linear response in PBEsol gives B2 La1 Rh3 (P6/mmm, no. 191) an electron-phonon coupling strength of 0.72. Experiment gives it an electron–phonon coupling constant of 0.43 (hexagonal kagome-layered structure, by McMillan's formula, heat capacity with McMillan formula).
r²SCAN+rVV10 predicts that F2 K4 O2 (Cmmm, no. 65) has a ρ of 2.15 g/cm^3, a ΔE vs. competing phases of 159 meV/atom and an E_coh per atom of 3.33 eV atom⁻¹.
r²SCAN+rVV10 predicts that the (0001) surface of KSrCu2Sb2 (P-3m1) has a γ_surf of 0.54 J/m^2.
DFT (r2SCAN) gives Hf3 Si1 (I-4, no. 82) a shear elastic modulus of 72 GPa and a tensile modulus of 183 GPa.
r²SCAN+rVV10 predicts that As1 Ga2 Li1 Se2 (I-4m2, no. 119) has a compression modulus of 50 GPa.
DFT (r2SCAN) gives Sc6RuN4 (I4/mmm) an E_f of -1.73 eV atom⁻¹.
vdW-DF-cx gives Bi3 Te4 (R-3m, no. 166) an E_f of -0.16 eV atom⁻¹.
DFT (r2SCAN) predicts that Cu2 Pb4 S2 Se3 (C2/m, no. 12) (no spin) has a ρ of 7.47 g/cm^3 and an E_coh per atom of 3.46 eV atom⁻¹.
DFT (r2SCAN) gives Ag2 K1 Sb2 Sr1 (P-3m1, no. 164) a shear elastic modulus of 18 GPa and a tensile modulus of 46 GPa.
hybrid DFT (HSE06) predicts that Ga2 In1 Sb3 (Cc, no. 9) has a theoretical minimum direct energy gap of 0.65 eV.
r²SCAN+rVV10 gives Cu4 Ge3 Li7 Mg1 Si1 (P-42m, no. 111) a ρ of 4.59 g/cm^3, a ΔE vs. competing phases of 12 meV/atom, an E_coh per atom of 3.22 eV atom⁻¹ and a DOS at EF of 0.22 per eV per atom.
DFT (r2SCAN) predicts that Ba3 O13 Si2 Sn3 (P-62m, no. 189) has a theoretical electronic band gap of 3.01 eV.